{"compound": "ZnCaAsI", "space_group": "R3̄m", "method": "DFT (LDA)", "calculated smallest direct gap [eV]": 0.487}
{"compound": "Ga₄AsPSb₂", "space_group": "I4̄", "system": "+0.5% [100] uniaxial strain", "method": "B3LYP", "calculated smallest direct gap [eV]": 0.945, "E_strained − E_unstrained [meV per atom]": 0.159, "uniaxial stress (tension positive) [GPa]": 0.386}
{"compound": "ordered AlP₀.₂₅As₀.₇₅", "space_group": "Amm2", "system": "P = 6 GPa", "method": "SCAN0", "calculated smallest direct gap [eV]": 2.853}
{"compound": "monoclinic Cu₂SiS₃", "space_group": "Cc", "experiment": "band gap = 2.56 eV (powder)", "method": "vdW-DF3-opt1", "calculated smallest direct gap [eV]": 1.138}
{"compound": "RbCsH₂Cl₄", "space_group": "I422", "method": "mTASK", "calculated smallest direct gap [eV]": 8.984}
{"compound": "Al₃Ga₂InAs₆", "space_group": "P3m1", "method": "DFT (LDA)", "calculated smallest direct gap [eV]": 0.533}
{"compound": "TiBaO₃", "space_group": "R3̄", "experiment": "TiBaO3 (tetragonal, P4mm): smallest direct gap = 3.13 eV (single crystal, 298 K, from k^2 extrapolation, optical absorption edge)", "method": "DFT-HSE06", "calculated smallest direct gap [eV]": 5.292}
{"compound": "Be₂Cd₃SSe₄", "space_group": "R3m", "method": "HISS", "calculated smallest direct gap [eV]": 2.337, "harmonic average of the effective mass of holes over crystal directions [m₀]": 0.459}
{"compound": "Sn3Se4TeS", "space_group": "Cm", "method": "N12-SX", "calculated smallest direct gap [eV]": 1.379}
{"compound": "Ge₃Si₁₁", "space_group": "I4̄m2", "system": "fixed Sn₃Si₁₁ cell", "method": "DFT-HSE06", "calculated smallest direct gap [eV]": 1.224}
{"compound": "Al₂NP", "space_group": "R3m", "system": "fixed Ga₂NP cell", "method": "DFT-HSE06", "calculated smallest direct gap [eV]": 0.426}
{"compound": "Sr2SbBr", "space_group": "P4/mmm", "method": "DFT-HSE06", "calculated smallest direct gap [eV]": 0.654}
{"compound": "HfPb2GeO8", "space_group": "Pmmm", "system": "on the lattice of HfSn2GeO8", "method": "r2SCAN-L", "calculated smallest direct gap [eV]": 0.722}
{"compound": "ilmenite-type NaNbO3", "space_group": "R-3", "experiment": "NaNbO3 (Pbcm): smallest direct gap = 4.45 eV (295 K, spectroscopic ellipsometry)", "method": "DFT-r2SCAN", "calculated smallest direct gap [eV]": 4.582}
{"compound": "AgPO3", "space_group": "C2/m", "method": "DFT-PBEsol", "calculated smallest direct gap [eV]": 0.766}
{"compound": "NaHS", "space_group": "I4/m", "system": "(001) biaxial strain, ε = -1.2%", "method": "evGW0@r2SCAN", "calculated smallest direct gap [eV]": 5.350}
{"compound": "NaInTe2", "space_group": "I-42d", "method": "DFT-HSE06", "calculated smallest direct gap [eV]": 2.127, "harmonic average of the effective mass of holes over crystal directions [m₀]": 0.463}
{"compound": "GaAl2NP2", "space_group": "Cm", "method": "M08-HX", "calculated smallest direct gap [eV]": 3.297}
{"compound": "AlGa₃PN₃", "space_group": "Pm", "system": "+1.6% [100] uniaxial strain", "method": "HISS", "calculated smallest direct gap [eV]": 1.271, "E_strained − E_unstrained [meV per atom]": 3.282, "uniaxial stress (tension positive) [GPa]": 5.128}
{"compound": "ZnNiNa₂O₄", "space_group": "P2/m", "system": "[100] axis strained by +2.4%, remaining dimensions unchanged", "method": "DFT-HSE06", "remark": "doubtful", "calculated smallest direct gap [eV]": 1.327}
{"compound": "Ga₃InP₃As", "space_group": "R3m", "method": "r2SCAN0", "calculated smallest direct gap [eV]": 2.080}
{"compound": "ZnAg₂GeS₃Te", "space_group": "Cm", "system": "fixed Ag₂ZnSnS₃Te cell", "method": "MN15", "calculated smallest direct gap [eV]": 2.575}
{"compound": "InCu₂ScO₄", "space_group": "P3̄m1", "method": "DD-RSH-CAM", "calculated smallest direct gap [eV]": 4.503}
{"compound": "Lu₂MgGeO₆", "space_group": "R3", "method": "B3PW91", "calculated smallest direct gap [eV]": 6.364}
{"compound": "GaInSTe", "space_group": "Pm", "system": "(001) biaxial strain, ε = +1%", "method": "DSH", "calculated smallest direct gap [eV]": 1.808}
{"compound": "Al₃GaP₃As", "space_group": "Pm", "method": "DFT-HSE06", "calculated smallest direct gap [eV]": 2.180}
{"compound": "Sn₂Cs₂Cl₅I", "space_group": "Amm2", "method": "M06-2X", "calculated smallest direct gap [eV]": 4.154}
{"compound": "LiBGeO₄", "space_group": "I4̄", "system": "fixed LiBSiO₄ cell", "method": "QSGW", "calculated smallest direct gap [eV]": 9.691}
{"compound": "CCl₂F₂", "space_group": "Fdd2", "system": "P = 6 GPa", "method": "DFT (LDA)", "calculated smallest direct gap [eV]": 5.282}
{"compound": "Zn₂HgCd₂Te₅", "space_group": "R3m", "method": "DFT-HSE06", "calculated smallest direct gap [eV]": 1.099, "harmonic average of the effective mass of holes over crystal directions [m₀]": 0.232}
{"compound": "Pb2TiF8", "space_group": "C2/m", "system": "on the lattice of Sn2TiF8", "method": "rVV10", "calculated smallest direct gap [eV]": 2.875}
{"compound": "KO₄Cl", "space_group": "I4̄2m", "experiment": "KO4Cl (Pnma): band gap = 6.0 eV (approximate value)", "method": "DFT-HSE06", "calculated smallest direct gap [eV]": 8.029}